We ran HSEsol on wurtzite AlP and found that its computed minimum direct energy gap is 3.160 eV. Experimentally, AlP (F-43m) has a smallest direct gap of 3.62 eV (experimental value from Madelung's handbook).
We ran PBE on GaAlO$_{3}$ (Cm, no. 8) (under uniaxial strain of -1% in the [010] direction) and found that its computed minimum direct energy gap is 3.108 eV. In the lab, GaAlO3 (alloy, R-3c) shows a band gap of 6.45 eV (film, XPS energy-loss onset).
We ran rev-vdW-DF2 on ordered WSe$_{1.25}$Te$_{0.75}$ (Cm, no. 8) (under biaxial strain of +2.4% in the (100) plane, other dimensions fixed) and found that its computed minimum direct energy gap is 0.974 eV.
When a freestanding sheet of PbFI (under an in-plane biaxial strain of -1.5%) is calculated with PBE, the computed minimum direct energy gap is 2.777 eV.
When a sheet of WSSe is calculated with LDA, the computed minimum direct energy gap is 1.734 eV.
We ran mBJ on Y3CF5 (P-62m) and found that its computed minimum direct energy gap is 2.253 eV.
When AlScCl6 (R3) is calculated with HSE06, the computed minimum direct energy gap is 5.431 eV.
When TiSi3O8 (C2) is calculated with HSE03, the computed minimum direct energy gap is 5.956 eV.
We ran PBEsol on ordered Zr$_{0.25}$Ti$_{0.75}$O$_{2}$ (P2, no. 3) (under uniaxial strain of +0.8% in the [001] direction) and found that its computed minimum direct energy gap is 2.751 eV.
When B1 MgO (+3% biaxial strain parallel to (001)) is calculated with r2SCAN, the computed minimum direct energy gap is 5.255 eV. Experimentally, unstrained MgO (Fm-3m) has a band gap of 7.8 eV.
We ran HSE06@PBE on Na$_{2}$Zn$_{2}$CSe (P4mm, no. 99) (under uniaxial strain of +2.4% in the [001] direction) and found that its computed minimum direct energy gap is 1.266 eV.
We ran GFN1-xTB (tight binding) on W3MoSe8 (Imm2) (-3% uniaxial strain along [001]) and found that its computed minimum direct energy gap is 1.487 eV.
We ran LDA on ScTaO$_{4}$ (P-4m2, no. 115) (under 10 GPa) and found that its computed minimum direct energy gap is 2.950 eV.
We ran HSE06 on ordered Sn$_{0.25}$Si$_{0.75}$ (P3m1, no. 156) (+1.6% biaxial strain parallel to (0001)) and found that its computed minimum direct energy gap is 0.365 eV.
We ran SCAN on LaSiGeTaO$_{8}$ (I-4m2, no. 119) (+1.5% biaxial strain parallel to (100)) and found that its computed minimum direct energy gap is 3.380 eV.
We ran AM05 on ordered Ge$_{0.625}$Si$_{0.375}$ (P3m1, no. 156) (under uniaxial strain of -0.8% in the [11-20] direction) (remark: doubtful: the gap is so narrow that the bands may be crossed or inverted) and found that its computed minimum direct energy gap is 0.277 eV.
We ran HSE06@PBE on InZnSiN3 (Cc) (+2.4% biaxial strain in the (001) plane, other dimensions held) and found that its computed minimum direct energy gap is 2.953 eV.
We ran PBEsol on ordered AlP$_{0.25}$Sb$_{0.25}$As$_{0.5}$ (I-4, no. 82) and found that its computed minimum direct energy gap is 0.995 eV.
When HfWO$_{5}$ (Pm, no. 6) (under 5 GPa) is calculated with HSE06, the computed minimum direct energy gap is 2.831 eV.
When ordered Ge$_{0.125}$Si$_{0.875}$ (Amm2, no. 38) (under 6 GPa) is calculated with HSE06@PBE, the computed minimum direct energy gap is 1.100 eV.
When a freestanding sheet of As$_{2}$S$_{3}$ (uniaxial strain of +2% in the sheet plane, transverse to the shortest primitive vector, no Poisson relaxation) is calculated with HSE06@PBE, the computed minimum direct energy gap is 3.264 eV.
We ran GW (G₀W₀@PBE) on alpha-GeS (+2.4% biaxial strain parallel to (100)) and found that its computed minimum direct energy gap is 1.906 eV. When unstrained GeS (Pnma) is measured, the smallest direct gap is 1.59 eV (single crystal, 295 K, photoreflectance).
When ordered Sc$_{0.5}$Al$_{0.5}$N (P3m1, no. 156) (under 8 GPa) is calculated with PW91, the computed minimum direct energy gap is 3.286 eV.
When ferroelectric LiNbO3 (R3c) (-0.8% uniaxial strain along [0001]) is calculated with HSE06@PBE, the computed minimum direct energy gap is 5.497 eV. Experiment gives unstrained LiNbO3 (R3c) a smallest direct gap of 4.3 eV (single crystal, 298 K, direct transition).
We ran HSE06@PBE on ZnSnO$_{3}$ (C2/m, no. 12) and found that its computed minimum direct energy gap is 3.326 eV. When ZnSnO3 (R-3) is measured, the optical gap is 3.7 eV (at an unstated temperature, by optical absorption).
We ran WC on KAlMo$_{2}$O$_{8}$ (P-3m1, no. 164) (under 1.5 GPa) and found that its computed minimum direct energy gap is 3.768 eV.
We ran rev-vdW-DF2 on GeBi4Te7 (P-3m1) and found that its computed minimum direct energy gap is 0.399 eV. In experiments on GeBi4Te7 (P-3m1), the band gap is 0.22 eV (0 K).
When ordered Cd$_{0.625}$Hg$_{0.375}$Te (Cm, no. 8) is calculated with TASK, the computed minimum direct energy gap is 0.881 eV.
We ran GW (G₀W₀@LDA) on PbFCl-type SrFCl and found that its computed minimum direct energy gap is 8.939 eV.
We ran GW (G₀W₀@PBE) on InGaO$_{3}$ (R32, no. 155) and found that its computed minimum direct energy gap is 2.782 eV. As measured, InGaO3 (β-Ga2O3 type, C2/m) has a band gap of 3.3 eV (approximate).
We ran GW (G₀W₀@PBE) on Be$_{2}$YN$_{2}$Cl (P-6m2, no. 187) (-1.6% biaxial strain parallel to (0001)) and found that its computed minimum direct energy gap is 3.131 eV.
We ran optB88-vdW on InLiH$_{2}$F$_{2}$ (R3m, no. 160) and found that its computed minimum direct energy gap is 2.676 eV.